Simulation summary

crystal, symmetry, case, functional, remark, result, measured
monoclinic C2 Hf3 Si2 Zr1, Pm, -, r²SCAN+D3(BJ), doubtful: it includes the strain energy of another functional's geometry, energy of mixing from Zr2CSi and Hf2CSi in the Pmc21 structure -0.213 meV/atom, -
Ga4AlAs4Sb, Imm2, "(100) surface, 6.2 Å film", DFT (PBE), doubtful, work function 4.7 eV, -
t-hafnia, -, "(100)-oriented surface, 5.3 Å film", DFT (PBE), -, electron affinity 2.1 eV, HfO2 (phase not stated): electron affinity 2.7 eV
B2 LiHg, -, -, DFT (PBE), -, lattice constant a 3.340 Å; density 9.248 g/cm³; mean distance to the nearest neighbour 2.893 Å; mean distance from Hg to its 8 nearest neighbours 2.893 Å, "a = 3.29 Å (CsCl type, 298 K)"
trigonal In3 P1 Sb2, P3m1, -, PBE+SOC, -, density of states within about 0.4 eV of the Fermi level 0.074 states/eV per atom, -
monoclinic Ga6 N5 P1, Cm, "C_{N} center (site 2 of 5), 20% C", r2SCAN meta-GGA, -, lattice constant a 17.61 Å; lattice constant b 3.175 Å; lattice constant c 5.476 Å; mean distance from the doped site to its 4 nearest neighbours 1.970 Å; change in volume per atom 0.959 %, -
diamond (carbon), -, "B_{C} center, 1 in 32", DFT (PBE), -, lattice constant a 3.582 Å; mean distance from the doped site to its 4 nearest neighbours 1.595 Å; change in volume per atom 0.948 %, -
cubic Au (gold), Fm-3m, "(001)-oriented surface, 10.3 Å film", revPBE+D3(BJ), -, surface energy 2.0 J/m², Au (Fm-3m): mean surface energy 1.37 J/m²
rock-salt strontium sulphide, Fm-3m, "(001)-oriented surface, 14.9 Å film", r2SCAN meta-GGA, -, ionization energy 4.7 eV, -
Sn3GeSi8, Cm, "neutral Si vacancy (site 1 of 8), 36-atom cell, from the pure elements", DFT (PBEsol), doubtful, formation energy 1.4 eV, -
orthorhombic NiSi (nickel monosilicide), Pmmn, -, vdW-DF2, doubtful: it relaxed to a cell whose proportions differ from the given one's by over 8%, volume 13 Å³ per atom, NiSi (Pnma): volume 12.15 Å³/atom (diffraction)
tetragonal C1 Mo1 V1, I-4m2, -, r2SCAN meta-GGA, -, density of states within about 0.2 eV of the Fermi level 0.701 states/eV per atom, -
hexagonal Mo1 S2 Se2 Ta1, P-6m2, "Nb_{Ta} center, 1 in 4", r²SCAN+D3(BJ), -, lattice constant a 3.316 Å; lattice constant c 12.56 Å; mean distance from the doped site to its 6 nearest neighbours 2.468 Å; change in volume per atom 0.021 %, -
CuSnF6, P-1, "In substituting for Sn, 1 in 4", r2SCAN meta-GGA, -, net spin moment of the cell 5 μB; largest spin moment on one atom 0.958 μB, -
orthorhombic Nb1 Sn2, Fddd, "(010)-oriented surface, 5.0 Å film", DFT-LDA, -, work function 4.1 eV, -
trigonal LuF3 (lutetium trifluoride), P-3m1, -, PET-OMat-S (machine-learned potential), -, volume 14 Å³ per atom, -
beta-Si3N4, P63/m, "(0001) surface, 5.8 Å film", DFT (PBE), doubtful: it includes the strain energy of another functional's geometry, surface energy 2.6 J/m², Si3N4 (phase not stated): mean surface energy 1.8 J/m² (clean powder)
monoclinic Ga4 S2 Se1 Te1, Pm, -, DFT-LDA, doubtful: it relaxed to a cell whose proportions differ from the given one's by over 8%, transverse speed of sound in a polycrystal 1.513 km/s; elastic Debye temperature 173.7 K, -
rhombohedral Ag2 As1 Nb1 O6, R32, -, DFT (PBEsol), -, formation energy -1.0 eV per atom, -
β-mercuric sulfide, F-43m, "(110)-oriented surface, 16.7 Å film", r2SCAN meta-GGA, -, ionization energy 5.7 eV, HgS (phase not stated): ionisation energy 5.9 eV (photoelectric threshold)
trigonal Au1 Ge2 Sb1 Te5, P3m1, "(11-20)-oriented surface, 6.4 Å film", DFT (PBEsol), -, calculated band gap 0.0 eV, -
C14 Mg2Y, P63/mmc, "V_{Mg} (q = 0) center (site 1 of 2), 36-atom cell", optB88-vdW, -, density of states within about 0.4 eV of the Fermi level 1.123 states/eV per atom, -
tetragonal Hf1 N3 Ti2, I4/mmm, "(110)-oriented surface, 8.7 Å film", DFT (PBE), -, calculated band gap 0.0 eV, -
trigonal Ge2 P2 Te1, P-3m1, "free-standing 2D crystal, 1 layer", DFT-LDA, -, cleavage energy 0.5 J/m², -
orthorhombic Ir1 Si2 Ti1, Pmn21, -, PET-OMat-S (machine-learned potential), -, formation energy -0.6 eV per atom, -
cubic Co (cobalt), Fm-3m, "(001)-oriented surface, 15.6 Å film", DFT (PBEsol), -, work function 4.8 eV, "Co (fcc, Fm-3m): work function 5 eV"
HfTiO4, Pc, "neutral Hf vacancy, 24-atom cell", DFT (PBEsol), doubtful, net spin moment of the cell 4 μB, -
trigonal H1 Si1, P-3m1, "free-standing 2D crystal, 1 layer", DFT-LDA, -, electron affinity 3.2 eV, -
rammelsbergite (nickel diarsenide), Pnnm, "(100)-oriented surface, 11.7 Å film", DFT (PBE), -, density of states within about 0.2 eV of the Fermi level 0.362 states/eV per atom, -
rhombohedral As1 Ga1 In1 Sb1, R3m, "(11-20)-oriented surface, 8.8 Å film", PBEsol+D3, doubtful: it includes the strain energy of another functional's geometry, surface energy 0.6 J/m², -
S1 Sb4 Te5, -, free-standing 2D crystal, DFT (PBE), -, energy of mixing from Sb2Te3 and Sb2S3 as such sheets 13.18 meV/atom, -
tetragonal Mg1 O2 Zn1, P4/mmm, "(110)-oriented surface, 4.2 Å film", DFT (PBEsol), -, surface energy 0.9 J/m², -